We ran DFT-HSE06 on MgHgSe2 (space group I-42d, tetragonal) (under uniaxial strain of +1% in the [001] direction) and found that its calculated energy band gap is 1.66 eV.

We ran DFT-r2SCAN on ScPt5Al2 (space group I4/mmm, tetragonal) (keeping the YPt5Al2 lattice) (remark: without LO-TO splitting) and found that its highest-frequency Γ mode without LO–TO splitting is 335 1/cm.

Experimentally, unstrained AlN (P63mc) has a volume of 10.43 Å³/atom (diffraction). When aluminum nitride (AlN) (space group P4_2/mnm, tetragonal) (under uniaxial strain of +3% in the [110] direction) is calculated with DFT-r2SCAN, the average volume per atom is 11.0 Å^3/atom.

We ran HISS on Ba3SrCa2S6 (space group Cm, monoclinic) and found that its calculated energy band gap is 3.51 eV.